Crystal  Space group  Case  Functional  Remark  Result  experiment
SnPb2S3  P-3m1  -  PBEsol  without LO-TO splitting  highest zone-center phonon 235 cm-1  -
AlB2-type zirconium diboride  -  -2.4% biaxial strain in the (11-20) plane  PBEsol  without LO-TO splitting  highest zone-center phonon 853 cm-1  -
L21 AlPd2Sc  -  -  LDA  -  density of states within about 0.2 eV of the Fermi level 0.461 states/eV per atom; mean Fermi velocity 6.383 10⁵ m/s  -
PdLi2O2  Immm  -1.5% uniaxial strain along [010]  PBEsol  -  lattice constant a 3.001 Å; lattice constant b 3.709 Å; lattice constant c 9.148 Å; density 4.968 g/cm³; mean distance to the nearest neighbour 1.931 Å; shortest distance from O to its first shell of neighbours 1.904 Å  PdLi2O2 (Immm): a = 2.975, b = 3.74, c = 9.354 Å (diffraction, on the paper's own axes); unstrained PdLi2O2 (Li2CuO2 type, Immm): density = 4.85 g/cm³ (single crystal, X-ray density, single-crystal X-ray diffraction)
sphalerite zinc selenide  -  +2.4% biaxial strain in the (001) plane  PET-MAD-S 1.6 (machine-learned potential)  -  lowest optical phonon at the zone centre (negative if imaginary) 200.1 cm⁻¹; mean lattice thermal conductivity at 300 K 18.54 W/(m K); lattice thermal conductivity across the c axis at 300 K 18.69 W/(m K); lattice thermal conductivity along the c axis at 300 K 18.24 W/(m K); mean lattice thermal conductivity at 300 K with a single isotope of each element 19.84 W/(m K)  unstrained ZnSe (F-43m): thermal conductivity = 18 W/(m K) (300 K, CVD material), thermal conductivity = 19 W/(m K) (300 K); unstrained ZnSe (sphalerite, F-43m): thermal conductivity = 19 W/(m K)
Al3P2As  Imm2  -  PBEsol  doubtful  electron effective mass 0.31 m_e  -
niobium  Im-3m  at 20 GPa  r2SCAN  -  density of states within about 0.2 eV of the Fermi level 1.292 states/eV per atom; mean Fermi velocity 6.480 10⁵ m/s; Drude plasma energy (mean over directions) 10.24 eV; resistivity times mean free path, ρλ (mean over directions) 3.638 10⁻¹⁶ Ω m²  Nb (Im-3m) at ambient pressure: plasma energy = 7.21 eV (from infrared Drude fit, optical), product of resistivity and mean free path = 3.7 10⁻¹⁶ Ω m² (the empirical constant of Goodman and Kuhn)
B3N2P  I-4m2  +1% biaxial strain in the (100) plane  PBEsol  -  volume 7.7 Å³/atom  -
FeZr2  I4/mcm  -  PBEsol  without LO-TO splitting  highest zone-center phonon 254 cm-1  -
LuScP2O8  I-4m2  -  mBJ  doubtful  hole mass (harmonic mean over directions) 7.672 m_e  -
BeZnSeTe  P3m1  -1% biaxial strain in the (0001) plane  optB86b-vdW+U  -  computed band gap 1.47 eV  -
B2 TiRu  -  -  PBE  -  volume 14.7 Å³/atom  volume = 14.42 Å³/atom (diffraction)